First-principles data

Calculations on MnP-type zirconium monotelluride (space group No. 62) (pressurized to 3 GPa) with r²SCAN yield a volume of 24.0 A^3/atom. When ZrTe (Pnma) at ambient pressure is measured, the volume is 24.20 Å³/atom (293 K, diffraction).

With PBEsol+DMFT, we obtain for Ag3 Co2 Ni3 (space group No. 38) a calculated Eg of 0.00 eV.

With AM05+SOC, we obtain for B2 IrAl (space group No. 221) (remark: without LO-TO splitting) a maximum zone-center phonon frequency (no LO-TO splitting) of 300 1/cm.

Calculations on C2 Pb2 Ta3 Ti1 (space group No. 156) (using the Ta₃TiC₂Ge₂ cell parameters) with r²SCAN yield a density of states N(E) averaged over approximately EF ± 0.2 eV of 0.357 states/eV per atom, a Voigt–Reuss–Hill shear modulus of 127.3 GPa, a Hill-averaged Young's modulus of 335.2 GPa, an elastic tensor component C11 of 405.5 GPa, an elastic tensor component C12 of 196.6 GPa and an elastic tensor component C13 of 277.7 GPa.

With rVV10, we obtain for C₂₆H₁₀F₂N₄S₂ (space group No. 2) (pressurized to 3 GPa) (remark: doubtful: the cell isn't fully relaxed) a conduction-band effective mass of 0.85 m0.

Calculations on Cu1 Ni1 Ru1 (space group No. 44) with GGA-PBEsol yield a volume of 11.8 A^3/atom.

Calculations on Cr1 Cs2 I6 In1 (space group No. 225) with r2SCAN+rVV10 (remark: not the ground state; doubtful: it includes the strain energy of another functional's geometry) yield an enthalpy of formation of -1.31 eV atom⁻¹.

With r²SCAN, we obtain for Cr4NiGaC2 (space group P-6m2) an a of 2.825 Å, a lattice parameter c of 12.24 Å, a mass per unit volume of 7.076 g/cm^3, an average nearest-neighbor distance of 2.103 Å, a minimum distance from Ni to its nearest neighbors of 2.530 Å and a longest Ni–neighbour distance in the first coordination sphere of 2.825 Å.